At the r²SCAN+D3(BJ) level, a neutral vacant P site in orthorhombic Al2PAs (Pca21, orthorhombic) (32-atom cell, μ_i = μ_i(pure element)) (remark: doubtful: it includes the strain energy of another functional's geometry) shows a defect formation enthalpy ΔH_f of 3.48 eV.

At the r²SCAN level, orthorhombic BaCu3O4 (Cmmm, orthorhombic) shows a N(E) within ~0.4 eV of E_F of 0.051 states/eV per atom, a near-E_F spin polarization of 48.79 % and a largest single-site spin moment (m_max) of 0.567 μ_B.

At the r²SCAN level, monoclinic BaTiS4 (001) (C2/c, monoclinic) (11.1 Å thick film) shows a computed energy gap of 1.55 eV.

According to HSE06, a neutral O interstitial in monoclinic Sc2InHf2N5 (C2/m, monoclinic) (30 atoms/cell) has a N(E) within ~0.4 eV of E_F of 0.165 states/eV per atom.

At the PBEsol level, monoclinic Ca2Pd2SnGe3 (Cm, monoclinic) shows an enthalpy of formation of -0.67 eV/atom.

At the PBEsol level, substitutional P on the Se site (next to 3 Cr and 1 In) in tetragonal InCr4CoSe8 (I-4m2, tetragonal) (substitution level 1/16) shows a lattice parameter a of 7.344 Å, a length of lattice vector c of 10.40 Å, a doped-site bond distance d_avg, averaged over the 4 nearest neighbours of 2.399 Å and a volume change per atom of -1.395 %.

According to HSE06, a neutral vacant Bi site in orthorhombic Na3Sr2CaSb2Bi (Amm2, orthorhombic) (36 atoms/cell) has a total spin magnetic moment of the cell of 1 μ_B and a largest single-site spin moment (m_max) of 0.032 μ_B.

At the HSE06 level, tetragonal W8Cr (I4/mmm, tetragonal) shows a N(E) within ~0.4 eV of E_F of 0.382 states/eV per atom.

According to BLYP, orthorhombic CaNbBi2O8 (100) (Cmmm, orthorhombic) (10.4 Å thick film) has an electron work function of 6.58 eV.

According to HSE06, cubic Ba2TiNbO6 (Fm-3m, cubic) has a N(E) within ~0.4 eV of E_F of 0.197 states/eV per atom.

According to PET-MAD-S 1.6 (machine-learned potential), monoclinic SrZn2F6 (010) (C2/m, monoclinic) (6.0 Å thick film) has a surface energy γ of 0.53 J/m^2.

At the MACE-MPA-0 (machine-learned potential) level, rhombohedral Pt2CuZn (R-3m, rhombohedral) shows a lowest zone-centre optic mode frequency (negative when imaginary) of 51.38 cm⁻¹.

According to LDA, orthorhombic Sr2Pt3Zn4In (C222, orthorhombic) has a N(E) within ~0.4 eV of E_F of 0.392 states/eV per atom.

According to HSE06, the (001) surface of Mn (Cmcm) (13.1 Å film) (remark: doubtful: it includes the strain energy of another functional's geometry) has a surface energy γ of 3.21 J/m^2.

According to r²SCAN+SOC, substitutional Si on the In site (site 1 of 2) in rhombohedral In4GaAl3Sb8 (R3m, rhombohedral) (substitution level 1/8) (remark: doubtful: it includes the strain energy of another functional's geometry) has a substitution energy of 1.55 eV.

According to r²SCAN, neutral antisite Se on the Pb sublattice in hexagonal La5Pb3Se (P63/mcm, hexagonal) (36 atoms/cell) has a N(E) within ~0.4 eV of E_F of 0.708 states/eV per atom.

According to HSE06, orthorhombic Sc3GaO (Cmcm, orthorhombic) has a N(E) within ~0.4 eV of E_F of 0.484 states/eV per atom.

According to WC, orthorhombic Pd5Au (010) (Cmmm, orthorhombic) (11.7 Å thick film) (remark: doubtful: it includes the strain energy of another functional's geometry) has a surface energy γ of 2.02 J/m^2.

At the r²SCAN level, orthorhombic TiMo6 (100) (Fmmm, orthorhombic) (7.8 Å thick film) shows a surface energy γ of 3.28 J/m^2.

According to HSE06, Sn substituting for Bi in Ba2In2Bi2P (C2/m) (1 in 8) has a N(E) within ~0.4 eV of E_F of 0.253 states/eV per atom.

At the OFR2 level, Nb substituting for Zr (4-fold site) in Zr5Si2As (Fmmm) (1 in 20) shows a N(E) within ~0.4 eV of E_F of 0.790 states/eV per atom.

According to AM05, substitutional W on the Cu site in 3R-copper indium oxide (substitution level 1/7) (remark: doubtful: it includes the strain energy of another functional's geometry) has a substitution energy of 2.17 eV.

According to HSE06, substitutional Se on the Ag site (5-fold site) in tetragonal Ag6SiSO8 (I41/amd, tetragonal) (substitution level 1/12) has a computed occupied-unoccupied gap of 1.070 eV, a total spin magnetic moment of the cell of 1 μ_B and a largest single-site spin moment (m_max) of 0.273 μ_B.

According to HSE06, Se substituting for Zn in Cu2ZnSnS4 (I-42m) (1 in 4) has a substitution energy of 3.87 eV.

At the MVS level, a neutral H interstitial in trigonal Hf6CN2 (P-31m, trigonal) (27 atoms/cell) shows a N(E) within ~0.4 eV of E_F of 0.542 states/eV per atom.

At the HSE06 level, hexagonal La2Cu3Si (10-10) (P63/mmc, hexagonal) (9.5 Å thick film) shows a N(E) within ~0.2 eV of E_F of 0.503 states/eV per atom.

At the LDA level, a (10-11) slab of iron monostannide (FeSn) (around 8 Å in thickness) shows a N(E) within ~0.2 eV of E_F of 1.106 states/eV per atom, a near-E_F spin polarization of -31.97 % and a largest single-site spin moment (m_max) of 2.101 μ_B.

At the r²SCAN level, a (010) slab of MgLa2IrO6 (thickness ≈ 8 Å, Se substituted for the outermost O) shows a N(E) within ~0.2 eV of E_F of 0.147 states/eV per atom, a near-E_F spin polarization of 99.54 % and a largest single-site spin moment (m_max) of 0.307 μ_B.

According to mBJ, substitutional Ru on the Te site in rhombohedral tellurium(VI) oxide (TeO3) (R-3c, rhombohedral) (substitution level 1/8) (remark: doubtful) has a computed width of the largest electronic gap close to E_F of 0.786 eV. In the lab, undoped TeO3 (VF3-type rhombohedral (phase I, beta-TeO3), R-3c) shows a band gap of 3.25 eV (powder).

According to MACE-MPA-0 (machine-learned potential), Hf7TiMo2Ir6 (C2) has an enthalpy of formation of -0.79 eV/atom.

According to PBEsol, hexagonal InBiO2 (10-10) (P63/mmc, hexagonal) (14.5 Å thick film) has a N(E) within ~0.2 eV of E_F of 0.152 states/eV per atom.

According to r²SCAN, substitutional Mn on the Fe site in monoclinic Sc2FeC2 (C2/m, monoclinic) (substitution level 1/6) (remark: doubtful) has a N(E) within ~0.4 eV of E_F of 0.436 states/eV per atom, a near-E_F spin polarization of -11.22 %, a total spin magnetic moment of the cell of 4.014 μ_B and a largest single-site spin moment (m_max) of 2.060 μ_B.